First-principles data

ordered GaSe$_{0.75}$S$_{0.25}$ (P3m1, no. 156)
functional: SevenNet-0+D3(BJ) (machine-learned potential)
volume: 23.9 Å³/atom

GaIn$_{2}$ScN$_{4}$ (C2/m, no. 12)
functional: DFT-LDA
remark: doubtful
hole mass (harmonic mean over directions): 0.682 m_e

GaBi$_{2}$ScO$_{6}$ (R3, no. 146)
functional: DFT (PBE)
density: 7.831 g/cm³
mean distance to the nearest neighbour: 2.071 Å
lattice constant a: 5.681 Å
lattice constant c: 14.31 Å
mean distance from the Ga site to its 6 nearest neighbours: 2.044 Å

TaRbO$_{3}$ (Amm2, no. 38)
functional: r2SCAN meta-GGA
volume: 13.3 Å³/atom
measured: TaRbO3 (C2/m): volume = 16.53 Å³/atom (diffraction)

WNb (Pm$\bar{3}$m, no. 221)
functional: r2SCAN meta-GGA
density of states within about 0.4 eV of the Fermi level: 0.655 states/eV per atom

GaInSSe, atomically thin sheet, -1% uniaxial strain along the shortest lattice vector
functional: DFT (PBE)
remark: doubtful
electron affinity: 4.57 eV

ordered GaSe$_{0.5}$S$_{0.5}$ (P$\bar{6}$m2, no. 187)
functional: HSE06@PBE
theoretical band gap: 2.00 eV

Sn$_{2}$NbHfS$_{8}$ (Cm, no. 8), (100) plane strained biaxially by -1%
functional: PBE+D3(BJ)
volume: 21.4 Å³/atom

CaHg2Sb2 (I4/mmm)
functional: PET-MAD-S 1.6 (machine-learned potential)
remark: doubtful: it relaxed to a cell whose proportions differ from the given one's by over 8%
volume: 30.3 Å³/atom

ordered Ge$_{2.5}$Si$_{0.5}$N$_{4}$ (Pm, no. 6), uniaxially strained by +0.5% along [010]
functional: DFT (PBEsol)
energy relative to the unstrained cell: 0.348 meV/atom
uniaxial stress, positive in tension: 1.911 GPa

Sc$_{2}$Se$_{2}$Te, atomically thin sheet
functional: HSE06 hybrid DFT
theoretical band gap: 1.23 eV

Mo$_{3}$C$_{2}$ (P6$_{3}$/mmc, no. 194)
functional: LAK
remark: doubtful: it includes the strain energy of another functional's geometry
formation energy: 0.15 eV/atom
measured: Mo3C2 (phase not stated): formation enthalpy = -64 kJ/mol

TiHfSr$_{2}$O$_{6}$ (Pmm2, no. 25), strained +3% in shear between [010] and [100]
functional: SCAN
remark: doubtful
hole mass (harmonic mean over directions): 1.311 m_e

MoSeTe (P$\bar{6}$m2, no. 187), +3.6% (0001) biaxial strain, out-of-plane dimension fixed
functional: rev-vdW-DF2
energy relative to the unstrained cell: 31.22 meV/atom
mean in-plane stress, positive in tension: 5.779 GPa

GeO (P4/nmm, no. 129)
functional: r²SCAN+rVV10
highest zone-centre vibration of the computed cell: 518.3 cm⁻¹

ScBa$_{2}$SbO$_{6}$ (Fm$\bar{3}$m, no. 225)
functional: r2SCAN meta-GGA
volume: 13.9 Å³/atom

MoTiBa$_{2}$O$_{6}$ (P4/mmm, no. 123)
functional: DFT (PBE)
volume: 13.2 Å³/atom

NbBiZn$_{2}$N$_{4}$ (Pm, no. 6), (010) plane strained biaxially by +1.5%
functional: DFT (PBEsol)
energy relative to the unstrained cell: 3.936 meV/atom
mean in-plane stress, positive in tension: 3.395 GPa

ordered Hf$_{0.5}$Zr$_{0.5}$Se$_{2}$ (P$\bar{4}$m2, no. 115)
functional: RPBE
volume: 24.7 Å³/atom

NiCoSi$_{4}$ (R$\bar{3}$m, no. 166)
functional: PET-OMat-S (machine-learned potential)
volume: 13.0 Å³/atom

Ni$_{4}$Pd$_{2}$Pt$_{3}$Fe$_{3}$ (Pmm2, no. 25)
functional: DFT (PBE)
lattice constant a: 3.758 Å
lattice constant b: 3.781 Å
lattice constant c: 11.19 Å
density: 12.54 g/cm³
mean distance to the nearest neighbour: 2.580 Å
shortest distance from Fe to its first shell of neighbours: 2.482 Å

TiTa2Al9 (Fmmm), +1% biaxial strain in the (001) plane
functional: r2SCAN meta-GGA
volume: 15.9 Å³/atom

hcp Ag (P63/mmc), -3.6% biaxial strain in the (0001) plane
functional: DFT (PBE)
density of states within about 0.2 eV of the Fermi level: 0.281 states/eV per atom
mean Fermi velocity: 13.72 10⁵ m/s
mean in-plane stress, positive in tension: -7.802 GPa

GaAlSb2 (R3m), -2.25% uniaxial strain along [0001], other dimensions held
functional: HSE06@PBE
theoretical band gap: 0.72 eV